1. SrMn2P2 (space group I4/mmm): r²SCAN+rVV10 elastic shear modulus 32 GPa, modulus of elasticity 81 GPa
2. barium monoferrite (BaFe<sub>2</sub>O<sub>4</sub>) (space group P2<sub>1</sub>): r²SCAN+U V/N 16.2 Å3/atom; vs measured: BaFe2O4 (Cmc21): volume 15.47 Å³/atom (diffraction)
3. Au<sub>2</sub>KSn<sub>2</sub> (space group I4/mmm): r2SCAN calculated density 8.34 g/cc, decomposition energy ΔE<sub>d</sub> (compound minus competing phases) 28 meV per atom, crystal binding energy relative to isolated atoms 3.12 eV per atom, N(E<sub>F</sub>) 0.47 per eV per atom
4. LiInSi2O6 (space group C2/c): r2SCAN calculated density 4.03 g/cc, decomposition energy ΔE<sub>d</sub> (compound minus competing phases) 0 meV per atom, crystal binding energy relative to isolated atoms 5.69 eV per atom
5. CaF<sub>6</sub>U (space group P4<sub>2</sub>/m): r²SCAN+U calculated density 5.67 g/cc
6. Cu<sub>2</sub>Eu<sub>3</sub>P<sub>3</sub> (space group R-3m): r2SCAN V/N 20.9 Å3/atom
7. HfIrLuZn (space group P4/nmm): r2SCAN net spin moment 0.00 μ_B/atom
8. Mg<sub>2</sub>S<sub>4</sub>Sn (space group I-4): HSE06 calculated E<sub>g</sub> 3.20 eV; vs measured: Mg2S4Sn (orthorhombic, Pnma): band gap 2.05 eV (approximate)
9. cubic dizirconium carbide: rev-vdW-DF2 V/N 17.2 Å3/atom
10. LaVO3 (space group C2/c): r²SCAN+U+rVV10 net spin moment 0.00 μ_B/atom
11. La2MgSnO6 (space group P21/c): r2SCAN formation energy from the elements -3.08 eV per atom
12. B<sub>3</sub>F<sub>3</sub>O<sub>3</sub> (space group R3): r²SCAN+D4 calculated density 1.92 g/cc